Simulation summary

Task: estimate the optB88-vdW result for Cs substituting for Rb in vacancy-ordered double perovskite Rb2SnBr6 in Fm-3m (1 in 8).
Answer: calculated largest gap near E_F 2.094 eV and calculated energy gap between occupied and unoccupied states 1.233 eV

Q: What does optB86b-vdW give for a neutral Se vacancy in Bi2O2Se in I4/mmm (25-atom cell)?
A: The calculated largest gap near E_F is 0.514 eV and the calculated energy gap between occupied and unoccupied states is 0.000 eV.

Q: What does DFT (LDA) give for neutral antisite Sc on the In sublattice (Sc_{In}) in InSc2N3 in Immm (30-atom host supercell)?
A: The calculated largest gap near E_F is 0.962 eV and the calculated energy gap between occupied and unoccupied states is 0.962 eV.

In experiments on CdSe (F-43m), the band gap is 1.7 eV (sphalerite, 300 K, direct).
Task: estimate the HSE06@PBE result for zincblende cadmium selenide in F-43m.
Answer: calculated largest gap near E_F 1.371 eV and calculated energy gap between occupied and unoccupied states 1.371 eV

Q: What does DFT-PBE give for a neutral S vacancy in a sheet of HfSTe (36-atom cell)?
A: The calculated largest gap near E_F is 0.210 eV and the calculated energy gap between occupied and unoccupied states is 0.000 eV.

Task: estimate the SCAN result for Ti replacing In (Ti_{In}) (site 1 of 4) in In6N5As in R3 (Ti doping level: 16.7%).
Answer: calculated largest gap near E_F 0.641 eV and calculated energy gap between occupied and unoccupied states 0.000 eV

Q: What does hybrid DFT (HSE06) give for ScBaO2I in Cmcm?
A: The calculated largest gap near E_F is 4.181 eV and the calculated energy gap between occupied and unoccupied states is 4.181 eV.

When AlF3 (R-3c) is measured, the band gap is 11.0 eV (approximate value).
Q: What does HSE06@PBE give for AlF3 in Pm-3m?
A: The calculated largest gap near E_F is 9.770 eV and the calculated energy gap between occupied and unoccupied states is 9.770 eV.

Experiment gives In2Ga3N5 (alloy, P63mc) a band gap of 2.05 eV (film, optical transmission).
Q: What does DFT-PBE give for a neutral N vacancy (site 5 of 5) in In2Ga3N5 in R3m (30-atom cell)?
A: The calculated largest gap near E_F is 0.659 eV and the calculated energy gap between occupied and unoccupied states is 0.000 eV.

In experiments on Si0.5Ge0.5 (alloy, amorphous), the optical gap is 1.45 eV (film, hydrogenated a-Si,Ge:H, about 50 at.% Ge, glow discharge, Tauc plot).
Q: What does hybrid DFT (HSE06) give for ordered Si0.5Ge0.5 in P3m1?
A: The calculated largest gap near E_F is 0.880 eV and the calculated energy gap between occupied and unoccupied states is 0.880 eV.

Q: What does HSE06@PBE give for a neutral O interstitial in CdZnIn4O8 in F-43m (28-atom cell) (remark: doubtful)?
A: The calculated largest gap near E_F is 1.986 eV.

Q: What does DFT-PBEsol give for neutral antisite S on the Se sublattice (S_{Se}) in Ge3SSeTe in Cm (24-atom host supercell)?
A: The calculated largest gap near E_F is 0.329 eV and the calculated energy gap between occupied and unoccupied states is 0.329 eV.

Q: What does HSEsol give for Sb substituting for As (site 4 of 5) in In6PAs5 in Pm (1 in 10)?
A: The calculated largest gap near E_F is 0.294 eV and the calculated energy gap between occupied and unoccupied states is 0.294 eV.

Q: What does DFT (LDA) give for P replacing Se (P_{Se}) (site 1 of 2) in Bi3Te2Se in P3m1 (1 of 6 replaced)?
A: The calculated largest gap near E_F is 0.275 eV and the calculated energy gap between occupied and unoccupied states is 0.000 eV.

Task: estimate the DFT (r2SCAN) result for a neutral Cd-site vacancy (V_{Cd}) (site 2 of 5) in ZnHg2Cd5Se8 in P1 (32-atom host supercell).
Answer: calculated largest gap near E_F 0.817 eV and calculated energy gap between occupied and unoccupied states 0.000 eV

In experiments on Mg0.4Zn0.6O (alloy, wurtzite, P63mc), the optical gap is 4.35 eV (film, 298 K, approximate, excitonic absorption edge, barrier layers, optical transmittance).
Task: estimate the PBEsol+D3(BJ) result for a neutral O-site vacancy (V_{O}) (site 2 of 3) in ordered Mg0.4Zn0.6O in Imm2 (30-atom host supercell).
Answer: calculated largest gap near E_F 1.748 eV and calculated energy gap between occupied and unoccupied states 1.748 eV

Q: What does DFT-PBE give for a sheet of ScGaS3?
A: The calculated largest gap near E_F is 0.974 eV and the calculated energy gap between occupied and unoccupied states is 0.974 eV.

Task: estimate the DFT-PBE result for F replacing O (F_{O}) (site 3 of 8) in ordered Mg0.125Zn0.875O in Pm (1 of 16 replaced).
Answer: calculated largest gap near E_F 0.885 eV and calculated energy gap between occupied and unoccupied states 0.000 eV

Experimentally, TaNO (P21/c) has a band gap of 2.4 eV (powder, metal-loaded photocatalyst).
Task: estimate the hybrid DFT (HSE06) result for beta-TaNO in P21/c.
Answer: calculated largest gap near E_F 3.073 eV and calculated energy gap between occupied and unoccupied states 3.073 eV

Q: What does HSE06@PBE give for Ge substituting for Bi (site 3 of 3) in Bi3AlO6 in R3 (1 in 9)?
A: The calculated largest gap near E_F is 2.173 eV, the calculated energy gap between occupied and unoccupied states is 1.207 eV, the total spin moment m_s of the cell is 1 Bohr magnetons and the highest spin moment of any atom is 0.188 Bohr magnetons.

Q: What does hybrid DFT (HSE06) give for Li replacing Cd (Li_{Cd}) in ordered Cd0.5Hg0.5Br2 in P-4m2 (doped at 1 in 4, biaxially strained by +2% in the (001) plane)?
A: The calculated largest gap near E_F is 2.242 eV, the calculated energy gap between occupied and unoccupied states is 0.091 eV, the total spin moment m_s of the cell is 1 Bohr magnetons and the highest spin moment of any atom is 0.111 Bohr magnetons.

Experiment gives undoped NaBr (Fm-3m) a band gap of 7.1 eV.
Task: estimate the HSE06@PBE result for a neutral Br vacancy in rock-salt NaBr in Fm-3m (32-atom cell).
Answer: calculated largest gap near E_F 3.895 eV, calculated energy gap between occupied and unoccupied states 0.404 eV, total spin moment m_s of the cell 1 Bohr magnetons and highest spin moment of any atom 0.012 Bohr magnetons

Measurements on undoped CuGaO2 (Pna21) find a band gap of 1.47 eV (powder, diffuse reflectance absorption edge).
Task: estimate the hybrid DFT (HSE06) result for a neutral O-site vacancy (V_{O}) (site 2 of 2) in wurtzite-derived β-copper gallium oxide (32-atom host supercell).
Answer: calculated largest gap near E_F 1.779 eV and calculated energy gap between occupied and unoccupied states 1.779 eV

Q: What does r2SCANh give for CZTS (Cu2ZnSnS4) in I-4 (remark: doubtful)?
A: The calculated largest gap near E_F is 0.968 eV.

Task: estimate the HSE06@PBE result for neutral antisite Nb on the Li sublattice (Nb_{Li}) (site 2 of 2) in NbTaLi2O6 in R3 (40-atom host supercell).
Answer: calculated largest gap near E_F 3.553 eV and calculated energy gap between occupied and unoccupied states 1.460 eV

Q: What does DFT (r2SCAN) give for ordered Ge1.5Si1.5N4 in P-6?
A: The calculated largest gap near E_F is 3.803 eV and the calculated energy gap between occupied and unoccupied states is 3.803 eV.

Q: What does HSE06@PBE give for a neutral S-site vacancy (V_{S}) (next to 2 Mo and 1 W) in a sheet of MoW2S6 (27-atom host supercell)?
A: The calculated largest gap near E_F is 1.503 eV and the calculated energy gap between occupied and unoccupied states is 1.503 eV.

Task: estimate the DFT (LDA) result for BNbO4 in I41/amd.
Answer: calculated largest gap near E_F 2.840 eV and calculated energy gap between occupied and unoccupied states 2.840 eV

Q: What does PBE+D3(BJ) give for Ge replacing Al (Ge_{Al}) in AlInMgO4 in R3m (1 of 4 replaced)?
A: The calculated largest gap near E_F is 2.163 eV and the calculated energy gap between occupied and unoccupied states is 0.000 eV.

As measured, Al1.5Ga0.5O3 (alloy, R-3c) has a band gap of 7.88 eV (film, XPS energy-loss onset).
Q: What does hybrid DFT (HSE06) give for Ti replacing Ga (Ti_{Ga}) in ordered Al1.5Ga0.5O3 in R3 (1 of 4 replaced)?
A: The calculated largest gap near E_F is 3.277 eV, the calculated energy gap between occupied and unoccupied states is 3.150 eV, the total spin moment m_s of the cell is 1 Bohr magnetons and the highest spin moment of any atom is 0.912 Bohr magnetons.

Task: estimate the HSEsol result for a neutral Sc-site vacancy (V_{Sc}) in ordered Sc0.5In0.5N in Pmn2_1 (32-atom host supercell) (remark: doubtful).
Answer: calculated largest gap near E_F 0.745 eV

Task: estimate the DFT-PBEsol result for a neutral interstitial Li atom (Li_{i}) in ordered Hf0.25Zr0.75O2 in Pmm2 (24-atom host supercell).
Answer: calculated largest gap near E_F 3.568 eV and calculated energy gap between occupied and unoccupied states 0.000 eV